DFT results

Calculations on chalcopyrite cadmium silicon arsenide (-1.5% (100) biaxial strain) with vdW-DF2 yield a computed smallest direct gap of 0.504 eV. Experiment gives unstrained CdSiAs2 (chalcopyrite, I-42d) a band gap of 1.55 eV.
With GW (G0W0@r2SCAN), we obtain for K2TaNbO6 (P4/mmm) a computed smallest direct gap of 3.177 eV.
Calculations on SrNa2S2 (I4/mmm) with HSE06 yield a computed smallest direct gap of 3.281 eV.
With HSE06, we obtain for ZnCs2CdF6 (P4/mmm) (at 3 GPa) a computed smallest direct gap of 6.703 eV.
With rSCAN, we obtain for Cs2ZnClI3 (Immm) a computed smallest direct gap of 2.339 eV.
With r²SCAN, we obtain for Na5HF4 (C2/m) (+1% (010) biaxial strain) a computed smallest direct gap of 6.021 eV.
Calculations on BaSrTi2O6 (BST50) (R3m) with r²SCAN yield a computed smallest direct gap of 2.480 eV. In experiments on BaSrTi2O6 (alloy, Pm-3m), the smallest direct gap is 3.96 eV (film, optical transmittance).
Calculations on C4Se6 (P21/c) with HSE06+D3(BJ) yield a computed smallest direct gap of 1.823 eV and a hole mass (harmonic mean over directions) of 1.218 m_e.
With HSE06+D3(BJ), we obtain for C7H8O2Te (P-1) (pressurized to 4 GPa) a computed smallest direct gap of 2.337 eV and a hole mass (harmonic mean over directions) of 1.315 m_e.
With HSE06+D3, we obtain for ZrSn2PtSe8 (P2/m) (pressurized to 3 GPa) a computed smallest direct gap of 0.997 eV.
Calculations on BaSr3Ti4O12 (Amm2) (on the lattice of BaSr3Zr4O12) with HSE06 yield a computed smallest direct gap of 3.193 eV. In experiments on Ba0.25Sr0.75TiO3 (alloy, Pm-3m), the band gap is 3.4 eV (film, UV-vis spectrophotometry).
With r²SCAN, we obtain for Pb3SnSeTe2S (Pmm2) a computed smallest direct gap of 0.356 eV.
With HSE06, we obtain for AlHf2NbO8 (I-4m2) ((001)-plane biaxial strain: -2.4%, cell clamped out of plane) a computed smallest direct gap of 4.162 eV, a median energy of the optical transitions of 10.60 eV, an energy relative to the unstrained cell of 23.08 meV/atom and a mean in-plane stress, positive in tension of -13.09 GPa.
Calculations on CSe2 (P42/mnm) (at 2 GPa) with HSE06+D3 yield a computed smallest direct gap of 2.582 eV.
Calculations on Ti2PtS6 (P-3m1) with r2SCAN+D3(BJ) yield a computed smallest direct gap of 0.597 eV.
With HSE06+D3, we obtain for C3H9ClSi (P21/m) (+3.6% shear strain between [001] and [010]) a computed smallest direct gap of 7.235 eV, an energy relative to the unstrained cell of 0.132 meV/atom and a shear stress of 0.129 GPa.
With r²SCAN, we obtain for Ba4Mg4AsP3O2 (Amm2) a computed smallest direct gap of 0.745 eV.
Calculations on BaSrHf2O6 (P4/mmm) with WC yield a computed smallest direct gap of 3.662 eV.
Calculations on SbNO2F6 (Cmmm) with DD-r2SCANH yield a computed smallest direct gap of 10.09 eV and a median energy of the optical transitions of 18.92 eV.
Calculations on Ag2HfSO6 (Fm-3m) (pressurized to 2.5 GPa) with LDA yield a computed smallest direct gap of 2.433 eV.
Calculations on LuHBrI (P3m1) with vdW-DF-C09 yield a computed smallest direct gap of 3.166 eV.
Calculations on C6H10Cl4N4Pt (P-1) (pressurized to 1.5 GPa) with HSE06+D3 yield a computed smallest direct gap of 4.008 eV.
With PBEsol, we obtain for SrAg2SnS3Se (P1) (+1.5% [010] uniaxial strain) a computed smallest direct gap of 0.929 eV.
With DD-RSH-CAM, we obtain for C16H16N2Se4 (P-1) (lattice fixed to that of C16H16N2S4) a computed smallest direct gap of 3.112 eV.